Simulation summary

SnSi3CGe3 (space group P3m1)
functional: DFT-LDA
calculated band-gap energy: 0.0 eV

Sn3PtS7Te (space group No. 160), +3% uniaxial strain along [0001]
functional: MACE-MPA-0 (machine-learned potential)
cell volume per atom: 25 Å³/atom

Fe4ZnGa (space group No. 12), spins up-up-down
functional: r2SCAN meta-GGA
average DOS within approximately ±0.4 eV of the Fermi level: 0.644 states/eV per atom
degree of spin polarisation around EF: 6.78 %
maximum spin magnetic moment on a single atom: 2.608 μB
energy difference E − E(ferromagnetic start): 189.4 meV per Fe atom

La2Ir3NiP4 (space group P-4m2), +2.4% shear strain between [110] and [001]
functional: r2SCAN meta-GGA
remark: doubtful: the cells may differ in a second way, such as a distortion that only some of them made, so their differences needn't come from the stated change
average DOS within approximately ±0.2 eV of the Fermi level: 0.537 states/eV per atom
total energy per atom referenced to zero strain: 2.291 meV per atom
shear stress: 2.061 GPa

LaFe4Al8 (space group No. 139), at 5 GPa
functional: MVS
net magnetic moment μ: 0.6 μ_B/atom

NbMoW2Ru4Co8 (space group No. 107)
functional: GGA-PBEsol
enthalpy of formation: -0.1 eV atom⁻¹

C22H24Se4 (space group P-1), on the lattice of C22H24S4
functional: rVV10
remark: doubtful
electron effective mass m*: 2.96 m₀

Si (space group No. 206), +2.4% uniaxial strain along [001]
functional: HISS
total energy per atom referenced to zero strain: 6.093 meV per atom
stress along the uniaxial loading direction (positive for tension): 4.578 GPa

CAtN (space group No. 160)
functional: r2SCAN+D3(BJ)+SOC
electron effective mass m*: 0.88 m₀

Ti3Ru3C4 (space group No. 156)
functional: MACE-MPA-0 (machine-learned potential)
remark: doubtful: it relaxed to a cell whose proportions differ from the given one's by over 8%; without LO-TO splitting
ω_max(Γ): 589 cm-1

TiPt2Al5 (space group No. 139), +1.2% uniaxial strain along [100]
functional: GGA-PBEsol
cell volume per atom: 15 Å³/atom

Sr2ScTaO6 (space group No. 123), +1% uniaxial strain along [001]
functional: GGA-PBEsol
calculated minimum direct band gap: 1.508 eV

Sc3Au2Si4 (space group No. 12)
functional: SevenNet-l3i5 (machine-learned potential)
incompressibility: 95 GPa

Ga2SeTe2 (space group No. 166)
functional: r2SCAN+rVV10
remark: doubtful: it relaxed to a cell whose proportions differ from the given one's by over 8%
incompressibility: 35 GPa
experimental value: Ga2SeTe2 (defect zincblende, semi-periodic 2D vacancy structures, F-43m): bulk modulus = 40.5 GPa (powder, 300 K, high-pressure X-ray diffraction in diamond anvil cell)

Ti6CrWFe4 (space group No. 139)
functional: r2SCAN meta-GGA
average DOS within approximately ±0.4 eV of the Fermi level: 0.702 states/eV per atom

Fe2Mn (space group C2/m), +3% uniaxial strain along [010], other dimensions held
functional: MEAM (force field)
total energy per atom referenced to zero strain: 5.717 meV per atom
stress along the uniaxial loading direction (positive for tension): 4.985 GPa

Cs2SnCl2At2 (space group No. 139), at 0.5 GPa
functional: mTASK
direction-averaged hole mass mh (harmonic mean): 0.335 m₀

C10H22 (space group No. 2)
functional: HSE06+D3(BJ)
electron effective mass m*: 2.42 m₀

Cs5AuO2Te (space group P4/mmm)
functional: SCAN+rVV10
E_onset (α = 10 μm⁻¹): 2.627 eV
reflectivity at 589 nm: 13.41 %
refractive index at 589 nm: 2.155
optical extinction coefficient at a wavelength of 589 nm: 0.014
refractive index at 193 nm: 1.439
optical extinction coefficient at a wavelength of 193 nm: 0.990

ordered MgAs0.5P3.5 (space group No. 1), -3% uniaxial strain along [001]
functional: r2SCAN meta-GGA
total energy per atom referenced to zero strain: 6.917 meV per atom
stress along the uniaxial loading direction (positive for tension): -3.631 GPa

C20H10N2 (space group P-1)
functional: HSE06+D3
calculated band-gap energy: 1.6 eV

Ca2SnGeO6 (space group No. 87)
functional: MACE-MPA-0 (machine-learned potential)
lowest optical phonon frequency at Γ (imaginary shown as negative): -145.8 cm-1

KNiO6I (space group No. 149)
functional: WC
calculated band-gap energy: 1.3 eV

Sc3InGa2Al4Sb10 (space group C2)
functional: PET-MAD-S 1.6 (machine-learned potential)
remark: without LO-TO splitting
ω_max(Γ): 322 cm-1

KAlSeTe (space group No. 4)
functional: HSE06 hybrid DFT
calculated band-gap energy: 3.3 eV

HfTi2Cr2N5 (space group No. 160)
functional: TASK
remark: doubtful
calculated band-gap energy: 0.0 eV

ordered PtS1.5Te0.5 (space group No. 2), at 1 GPa
functional: GGA-PBEsol
average DOS within approximately ±0.4 eV of the Fermi level: 0.259 states/eV per atom

SrBa2Te3 (space group No. 164)
functional: LDA (VWN)
direction-averaged hole mass mh (harmonic mean): 0.362 m₀

IrSiP (space group No. 31), +0.75% biaxial strain in the (010) plane
functional: GGA-PBEsol
cell volume per atom: 15 Å³/atom

Cr5B3 (space group No. 140), +1.5% biaxial strain in the (001) plane, other dimensions held
functional: HISS
average DOS within approximately ±0.4 eV of the Fermi level: 0.436 states/eV per atom
total energy per atom referenced to zero strain: 9.513 meV per atom
half-trace of the in-plane stress tensor (compression negative): 11.32 GPa

Fe6Co (space group No. 166)
functional: GGA-PBEsol
G_VRH: 100.5 GPa
E_VRH: 259.8 GPa
elastic stiffness constant C11: 359.2 GPa
elastic stiffness constant C12: 146.3 GPa
elastic stiffness constant C13: 123.8 GPa
elastic stiffness constant C33: 370.9 GPa

In4Ga2Te3Se3 (space group No. 156), +2.4% biaxial strain in the (0001) plane
functional: r2SCAN+D3(BJ)
cell volume per atom: 32 Å³/atom